Calculated properties

1. YFe2GeP (I4mm), uniaxial strain ε = +2.4% along [110]: PBEsol calculated band gap 0.0 eV
2. Rb2Li2ZrSe4 (C222): r2SCAN Debye temperature derived from elastic moduli 174.9 K
3. NiPS3 (C2/m), [100] axis strained by +3%, remaining dimensions unchanged: HSEsol calculated band gap 2.7 eV; vs experimental value: NiPS3 (C2/m): optical gap 1.8 eV (roughly, the onset of absorption above weak d–d peaks, between 10 and 400 K, by spectroscopic ellipsometry, on a single crystal)
4. Ni5Au3 (Cmmm): PBEsol+SOC net magnetic moment μ 0.3 Bohr magnetons per atom
5. CuAl2PSe2 (I-4m2): PET-MAD-S 1.6+D3(BJ) (machine-learned potential) formation enthalpy -0.7 eV per atom
6. tetragonal Y2Ge2O7: OFR2 calculated band gap 4.1 eV
7. ScCo2Sn (Pm-3m): r2SCAN (remark: doubtful) Voigt–Reuss–Hill shear modulus 71.68 GPa, Young's modulus (Voigt–Reuss–Hill average) 180.2 GPa, highest zone-center phonon frequency of the computed cell 297.1 cm-1, orbital magnetic moment of the most magnetic element 0.040 μ_B, energy difference ΔE with respect to the Fm-3m ordered configuration 151.7 meV per atom, Voigt-Reuss-Hill Poisson ratio ν_VRH 0.257
8. Pt5Ge (Cmmm): PBEsol density 19.43 g/cm³, average nearest-neighbor distance 2.714 Å, unit-cell edge length a 3.924 Å, cell length b 11.57 Å, lattice constant c 3.945 Å, ⟨d⟩ from the Pt site to its 12 NNs 2.769 Å
9. palmierite-type Sr3V2O8, uniaxial strain ε = -1.5% along [1-100]: MS0 calculated band gap 4.1 eV; vs experimental value: unstrained Sr3V2O8 (R-3m): optical gap 3.75 eV (powder, diffuse reflectance edge)
10. PtCo4Pd (P3m1): PBEsol (remark: doubtful) MAE (positive for easy axis) 0.073 meV per atom, K_u 0.960 MJ/m³
11. Fe3CuPtNi7 (Pmmm): BEEF-vdW calculated band gap 0.0 eV
12. SrMg2Te3 (P-3m1): LDA (remark: doubtful: it includes the strain energy of another functional's geometry) formation enthalpy -1.1 eV per atom
13. Ag2B2S3Se (C2), C2-ordered, unlike-pair fraction 46%: PET-OMat-S+D3(BJ) (machine-learned potential) cell volume per atom 16 Å³/atom
14. ZrZnPbAl (Pmmm), under biaxial strain of -1.6% in the (001) plane: optB86b-vdW (remark: doubtful) Fermi-surface average of v_F 5.697 10⁵ m/s
15. HgPb3S2SeTe (I4mm): PBEsol density of states within about 0.4 eV of the Fermi energy 0.207 states/eV per atom
16. Sr4Au3Sb (I4/mmm), under biaxial strain of +1% in the (001) plane: HSE06 calculated band gap 0.0 eV
17. In8P3Sb5 (Cm), Cm-ordered, unlike-pair fraction 29%: PBEsol formation enthalpy -0.1 eV per atom
18. Zr6SnBi2 (P-62m): r²SCAN+SOC cell volume per atom 24 Å³/atom
19. Zn2Pb3SnS6 (P3m1): TM calculated band gap 0.0 eV
20. Mn2Co4AlGe (P4/mmm), uniaxial strain ε = +3% along [001]: PBEsol net magnetic moment μ 1.1 Bohr magnetons per atom
21. Au8Sn3 (C2/m): LDA (remark: doubtful: it includes the strain energy of another functional's geometry) formation enthalpy -0.1 eV per atom
22. NbSnPtS6 (P3m1): r²SCAN+rVV10 density of states within about 0.2 eV of the Fermi energy 0.258 states/eV per atom
23. ZrSn2 (I41/amd): PET-OMat-S (machine-learned potential) formation enthalpy -0.3 eV per atom
24. D03 Fe3Al, uniaxial strain ε = -2.4% along [111]: PET-OMat-S (machine-learned potential) strain energy 6.524 meV per atom, axial stress under uniaxial loading (tensile positive) -7.679 GPa